Simulation summary

Calculations on CV2 (space group Pbcn) (at 10 GPa) with MACE-MPA-0 (machine-learned potential) yield a volume of 10.6 Å³/atom. Experimentally, CV2 (Pbcn) at ambient pressure has a volume of 10.99 Å³/atom (diffraction).